Simulation summary

## HgZn5S5Te (space group P3m1)
MACE-MPA-0 (machine-learned potential) results
remark: without LO-TO splitting
highest zone-center phonon: 314 cm-1

## VZn3 (space group Pm-3m)
DFT (r2SCAN) results
remark: without LO-TO splitting
highest zone-center phonon: 278 cm-1

## Pb2Pd (space group I4/mmm)
r²SCAN+rVV10 results
remark: doubtful: differences from other cells or methods may come from unequal k-meshes, smearings or other settings; without LO-TO splitting
highest zone-center phonon: 109 cm-1

## SnGeSi4N8 (space group Pm)
SevenNet-0 (machine-learned potential) results
remark: without LO-TO splitting
highest zone-center phonon: 1001 cm-1

## Cd2Zn2Se3Te (space group Pmm2), +1.2% shear strain between [001] and [010]
Stillinger-Weber (force field) results
remark: without LO-TO splitting
highest zone-center phonon: 308 cm-1

## YTaO4 (space group I-4m2)
DFT (PBEsol) results
remark: without LO-TO splitting
highest zone-center phonon: 708 cm-1
experimental value: YTaO4 (M fergusonite (monoclinic)): highest zone-centre phonon = 825 cm⁻¹ (Raman-active modes only, Raman spectroscopy)

## Sr2Ni2O5 (space group P4/mmm)
SevenNet-l3i5 (machine-learned potential) results
remark: without LO-TO splitting
highest zone-center phonon: 580 cm-1

## trigonal Te (space group P3121), +4.5% shear strain between [1-100] and [0001]
PBE+D3(BJ) results
remark: without LO-TO splitting
highest zone-center phonon: 133 cm-1
experimental value: unstrained Te (crystalline tellurium (helical chains), P3121): highest zone-centre phonon = 144 cm⁻¹ (Raman spectroscopy)

## Ir2ZnB2 (space group I4/mmm), -2.4% biaxial strain in the (001) plane
DFT (PBE) results
remark: without LO-TO splitting
highest zone-center phonon: 731 cm-1

## FeIr3 (space group Pm-3m)
CHGNet 0.3.0 (machine-learned potential) results
remark: not the ground state; without LO-TO splitting
highest zone-center phonon: 115 cm-1

## ScZnInO4 (space group R3m)
MACE-MPA-0+D3(BJ) (machine-learned potential) results
remark: without LO-TO splitting
highest zone-center phonon: 585 cm-1

## B4P2AsSb (space group Pmm2), +1% uniaxial strain along [001]
MACE-MPA-0 (machine-learned potential) results
remark: without LO-TO splitting
highest zone-center phonon: 546 cm-1

## Li4CoF7 (space group F-43m)
PET-OMat-S (machine-learned potential) results
remark: without LO-TO splitting
highest zone-center phonon: 679 cm-1

## rock salt HfN
DFT (PBEsol) results
remark: without LO-TO splitting
highest zone-center phonon: 513 cm-1

## Ga2PSb (space group P-4m2), +1.5% biaxial strain in the (001) plane
DFT (PBEsol) results
remark: without LO-TO splitting
highest zone-center phonon: 314 cm-1

## WMoTe4 (space group P-6m2), at 6 GPa
rev-vdW-DF2 results
remark: without LO-TO splitting
highest zone-center phonon: 294 cm-1

## WMoS2Se2 (space group P3m1), -2.4% biaxial strain in the (0001) plane
GFN1-xTB (tight binding) results
remark: without LO-TO splitting
highest zone-center phonon: 432 cm-1

## Ta3NbNi8 (space group P3m1)
PET-OMat-S (machine-learned potential) results
remark: without LO-TO splitting
highest zone-center phonon: 380 cm-1

## SiGe7 (space group P-43m), +0.8% biaxial strain in the (111) plane
DFT (LDA) results
remark: without LO-TO splitting
highest zone-center phonon: 386 cm-1

## CuPt-ordered InGaSb2 (space group R3m), +1.5% biaxial strain in the (0001) plane
PET-OMat-S (machine-learned potential) results
remark: without LO-TO splitting
highest zone-center phonon: 189 cm-1

## ScHf3Al12 (space group P4mm)
SevenNet-l3i5 (machine-learned potential) results
remark: without LO-TO splitting
highest zone-center phonon: 302 cm-1

## CsZnBr3 (space group P63/mmc)
DFT (PBEsol) results
remark: without LO-TO splitting
highest zone-center phonon: 199 cm-1

## hexagonal Na3Sb (space group P63/mmc), -2.4% biaxial strain in the (11-20) plane
SevenNet-l3i5 (machine-learned potential) results
remark: without LO-TO splitting
highest zone-center phonon: 201 cm-1

## MgCuO2 (space group R-3m)
DFT (PBE) results
remark: without LO-TO splitting
highest zone-center phonon: 476 cm-1

## half-Heusler VFeSb
DFT (PBE) results
remark: without LO-TO splitting
highest zone-center phonon: 272 cm-1

## alpha-Sn
GFN1-xTB (tight binding) results
remark: without LO-TO splitting
highest zone-center phonon: 215 cm-1
experimental value: Sn (alpha-Sn, diamond structure, Fd-3m): highest zone-centre phonon = 197 cm⁻¹ (film, Raman spectroscopy)

## CoRuAl2 (space group P4/mmm), +1.5% uniaxial strain along [001]
DFT (PBEsol) results
remark: without LO-TO splitting
highest zone-center phonon: 375 cm-1

## La6AlPb (space group P4/mmm)
DFT (PBE) results
remark: without LO-TO splitting
highest zone-center phonon: 169 cm-1

## CaPbZr2O6 (space group Pmm2)
MACE-MPA-0 (machine-learned potential) results
remark: without LO-TO splitting
highest zone-center phonon: 713 cm-1

## CrCo2 (space group I4/mmm)
PET-OMat-S (machine-learned potential) results
remark: without LO-TO splitting
highest zone-center phonon: 275 cm-1

## InAlSe3 (space group R32)
DFT (PBE) results
remark: without LO-TO splitting
highest zone-center phonon: 276 cm-1

## rock-salt GaN (space group Fm-3m)
PET-OMat-S (machine-learned potential) results
remark: without LO-TO splitting
highest zone-center phonon: 205 cm-1
experimental value: GaN (F-43m): highest zone-centre phonon = 552 cm⁻¹